L10 CoPd; DFT-LDA; DOS near EF (about ±0.2 eV): 1.202 states/eV per atom; Fermi velocity averaged over the Fermi surface: 3.256 10⁵ m/s; spin polarization near EF: -75.33 %; highest spin moment of any atom: 1.859 Bohr magnetons [measured: CoPd (phase not stated): ordered moment = 2 μB (for Co, neutron diffraction)]
F6NbZn (space group Fm-3m, cubic); PET-MAD-S 1.6 (machine-learned potential); enthalpy of formation: -2.9 eV per atom
C2Nb2Zr (space group Immm, orthorhombic); rev-vdW-DF2 (remark: doubtful: it includes the strain energy of another functional's geometry); enthalpy of formation: -0.7 eV per atom
Co6HfZrTiSi6 (space group Fmm2); hybrid DFT (HSE06); DOS near EF (about ±0.4 eV): 0.308 states/eV per atom
Co2FePtNi2 (space group P4mm); DFT (PBEsol); atomic volume: 11 A^3/atom
As2Ba3Be3H3P (space group R3, rhombohedral), biaxially strained by +2.4% in the (10-10) plane; hybrid DFT (HSE06); calculated E_gap: 2.1 eV
CaSeO3 (calcium selenite) (space group P21/c, monoclinic), (010) biaxial strain, ε∥ = +1.5%, ε⊥ = 0; DFT (r2SCAN) (remark: doubtful); hole conductivity effective mass (directional harmonic mean): 3.623 m_e
AgNi (space group Pmma, orthorhombic), antiferromagnetic order between adjacent (010) planes; TM; total magnetic moment per atom: 0.0 μ_B/atom
rock-salt BaO (space group Fm-3m), +1.5% shear strain between [001] and [110]; sX-LDA; calculated Eg^dir: 2.823 eV; elastic strain energy: 0.525 meV per atom; shearing stress: 0.551 GPa [measured: unstrained BaO (NaCl type, Fm-3m): smallest direct gap = 3.98 eV (single crystal, 2 K, direct gap at X point)]
Au2Cu4Sn3 (space group C2/m, monoclinic); DFT (PBEsol); enthalpy of formation: 0.0 eV per atom
NiWO4 (nickel tungstate) (space group P2/c, monoclinic), at a pressure of 2 GPa; PET-OMat-S (machine-learned potential); atomic volume: 11 A^3/atom [measured: NiWO4 (P2/c) at ambient pressure: volume = 10.65 Å³/atom (diffraction)]
Hg3PbTe4 (space group Amm2, orthorhombic); vdW-DF; atomic volume: 43 A^3/atom
Hg3S2Se (space group P63mc, hexagonal), at a pressure of 2 GPa; MACE-MPA-0 (machine-learned potential); atomic volume: 27 A^3/atom
Ca8Co (space group Fm-3m, cubic), ε_[110] = +1.5%, uniaxial; DFT (r2SCAN); density ρ: 1.810 g/cm3; average nearest-neighbor distance: 2.979 Å; shortest Ca nearest-neighbour distance: 2.700 Å; maximum first-shell bond length around calcium: 3.999 Å; average lateral strain: -0.366 %
ramsdellite titanium dioxide, +2.4% strain along the [001] axis, no transverse cell relaxation; DFT-LDA; calculated Eg^dir: 2.560 eV [measured: unstrained TiO2 (anatase, I41/amd): smallest direct gap = 3.5 eV]
face-centered cubic Rn; rVV10; median optical transition energy: 8.432 eV